DFT results

## Zr$_4$N$_4$Cl$_3$Br, two-dimensional structure
DFT-PBEsol results
calculated widest gap near the Fermi level: 1.781 eV
calculated gap between filled and empty levels: 1.781 eV

## HfTi$_3$O$_8$ (No. 21), substitutional indium impurity at the titanium site (InTi) (site 1 of 2), 1 in 9
DFT-r2SCAN results
calculated widest gap near the Fermi level: 2.222 eV
calculated gap between filled and empty levels: 0.548 eV

## SnSi$_4$C$_5$ (No. 160), substitutional phosphorus impurity at the carbon site (PC) (site 4 of 5), 1 in 20
DFT-r2SCAN results
calculated widest gap near the Fermi level: 0.270 eV
calculated gap between filled and empty levels: 0.000 eV

## MgZn$_2$Te$_3$ (No. 156)
PBE0@PBE results
calculated widest gap near the Fermi level: 2.964 eV
calculated gap between filled and empty levels: 2.964 eV

## Al$_3$PAs$_2$ (No. 156)
DFT-PBE results
calculated widest gap near the Fermi level: 1.420 eV
calculated gap between filled and empty levels: 1.420 eV

## InGaS$_2$ (No. 186), under +1.5% of biaxial strain in the (0001) plane
DFT-HSE06 results
calculated widest gap near the Fermi level: 1.593 eV
calculated gap between filled and empty levels: 1.593 eV

## BaThBr$_6$ (No. 51), neutral copper interstitial (Cu$_{i}$), 32-atom cell
PBE0 results
remark: doubtful: the k-mesh, or the interpolation on it, may be too coarse
calculated widest gap near the Fermi level: 2.938 eV

## NaFeO2 (P41212)
DFT-r2SCAN results
calculated widest gap near the Fermi level: 2.574 eV
calculated gap between filled and empty levels: 2.574 eV

## InGaS3 (R32)
r²SCAN0 results
remark: doubtful: the k-points may have missed a band edge, or a crossing of bands
calculated widest gap near the Fermi level: 2.645 eV
calculated gap between filled and empty levels: 2.645 eV
experiment: InGaS3 (P61): band gap 2.73 eV (imaging spectroscopic ellipsometry)

## Mg$_3$CdH$_5$F$_3$ (No. 38)
DFT-PBEsol results
calculated widest gap near the Fermi level: 2.549 eV
calculated gap between filled and empty levels: 2.549 eV

## In$_4$N$_3$P (No. 215), neutral indium self-interstitial (In$_{i}$), 32-atom cell
DFT (LDA) results
calculated widest gap near the Fermi level: 0.581 eV
calculated gap between filled and empty levels: 0.000 eV

## Mo4Se5S3 (Cm)
optB88-vdW results
calculated widest gap near the Fermi level: 0.867 eV
calculated gap between filled and empty levels: 0.867 eV

## Ba2ZrTiO6 (P4mm), N substituting for O (next to 1 Ti and 1 Zr), 16.7% N
DFT-r2SCAN results
calculated widest gap near the Fermi level: 0.631 eV
calculated gap between filled and empty levels: 0.000 eV
experiment: undoped Ba2ZrTiO6 (alloy, Pm-3m): band gap 3.3 eV (diffuse reflectance)

## InAl$_3$N$_4$ (No. 6), neutral aluminum on the indium site (AlIn), 32-atom cell
DFT-HSE06 results
calculated widest gap near the Fermi level: 3.559 eV
calculated gap between filled and empty levels: 3.559 eV

## scandium oxide (No. 12)
DFT-HSE06 results
calculated widest gap near the Fermi level: 5.550 eV
calculated gap between filled and empty levels: 5.550 eV
experiment: Sc2O3 (bixbyite, Ia-3): band gap 6.3 eV

## CaMgS$_2$ (No. 166)
HSE06@PBE results
calculated widest gap near the Fermi level: 3.894 eV
calculated gap between filled and empty levels: 3.894 eV

## W$_2$Mo$_3$S$_3$Se$_7$ (No. 8), substitutional phosphorus impurity at the sulfur site (PS) (site 3 of 3), 1 in 6
r²SCAN+D3(BJ)-ATM results
calculated widest gap near the Fermi level: 0.788 eV
calculated gap between filled and empty levels: 0.000 eV

## monoclinic sodium hydroxide (No. 11), neutral sodium vacancy (VNa), 24-atom cell
PBE0 results
remark: doubtful: the moment doesn't fit the electron count, so bands are partly filled on this k-mesh
calculated widest gap near the Fermi level: 4.037 eV
calculated gap between filled and empty levels: 0.000 eV
net spin moment of the cell: 0.500 μB
largest spin moment on one atom: 0.154 μB

## Cu$_2$InGaO$_4$ (No. 164), substitutional lead impurity at the indium site (PbIn), 1 in 4
DFT-HSE06 results
calculated widest gap near the Fermi level: 0.584 eV
calculated gap between filled and empty levels: 0.000 eV

## SnSi$_2$Ge$_3$ (No. 119), neutral tin on the germanium site (SnGe) (next to 2 Si and 2 Sn), 30-atom cell
DFT-PBE results
calculated widest gap near the Fermi level: 0.239 eV
calculated gap between filled and empty levels: 0.239 eV

## Ge$_4$Si (No. 119)
DFT-HSE06 results
calculated widest gap near the Fermi level: 0.907 eV
calculated gap between filled and empty levels: 0.907 eV
experiment: Ge0.8Si0.2 (diamond, random alloy, Fd-3m): band gap 0.85 eV (300 K)

## WMoS4, neutral S vacancy (next to 2 Mo and 1 W) in a sheet, 36-atom cell
PBE0 results
calculated widest gap near the Fermi level: 2.302 eV
calculated gap between filled and empty levels: 2.302 eV

## HfZrGe$_2$O$_8$ (No. 5), neutral germanium vacancy (VGe) (site 2 of 2), 24-atom cell
HSE06@PBE results
calculated widest gap near the Fermi level: 3.185 eV
calculated gap between filled and empty levels: 2.207 eV
net spin moment of the cell: 4 μB
largest spin moment on one atom: 0.453 μB

## MgZn$_3$O$_4$ (No. 6)
PBE+D3 results
calculated widest gap near the Fermi level: 1.328 eV
calculated gap between filled and empty levels: 1.328 eV
experiment: Mg0.25Zn0.75O (alloy, wurtzite, P63mc): band gap 3.8 eV (film, 300 K, optical absorption)

## CdI2-type tin diselenide, substitutional indium impurity at the tin site (InSn), 1 in 9
DFT-HSE06 results
remark: doubtful: the step to a band edge, which was taken from another method's bands, may not hold here
calculated widest gap near the Fermi level: 0.450 eV
calculated gap between filled and empty levels: 0.000 eV
experiment: undoped SnSe2 (P-3m1): band gap 1.02 eV

## rutile germanium dioxide (No. 136), substitutional antimony impurity at the germanium site (SbGe), 1 in 8
LAK results
calculated widest gap near the Fermi level: 1.919 eV
calculated gap between filled and empty levels: 0.000 eV
experiment: undoped GeO2 (rutile, P42/mnm): optical gap 5.35 eV (direct-allowed transition)

## CdSnF$_6$ (No. 148)
DFT-PBE results
calculated widest gap near the Fermi level: 3.824 eV
calculated gap between filled and empty levels: 3.824 eV

## BiSb3Se6 (R3m), P substituting for Se (site 3 of 6), 16.7% P
LDA (VWN) results
calculated widest gap near the Fermi level: 0.247 eV
calculated gap between filled and empty levels: 0.000 eV

## zirconium titanate (No. 30), neutral titanium on the zirconium site (TiZr), 24-atom cell
DFT-HSE06 results
calculated widest gap near the Fermi level: 4.320 eV
calculated gap between filled and empty levels: 4.320 eV
experiment: undoped ZrTiO4 (alloy, Pbcn): band gap 3.65 eV (diffuse reflectance at room temperature)

## silica (No. 5)
HSE06@PBE results
calculated widest gap near the Fermi level: 7.545 eV
calculated gap between filled and empty levels: 7.545 eV
experiment: SiO2 (amorphous, fused silica): band gap 9.0 eV (298 K)

## Sb$_2$AsPO$_{10}$ (No. 5)
DFT-PBEsol results
calculated widest gap near the Fermi level: 2.148 eV
calculated gap between filled and empty levels: 2.148 eV

## GaAlN$_2$ (No. 21), under -0.5% of biaxial strain in the (110) plane ({100} on the underlying cubic axes)
PBE+D3 results
calculated widest gap near the Fermi level: 2.743 eV
calculated gap between filled and empty levels: 2.743 eV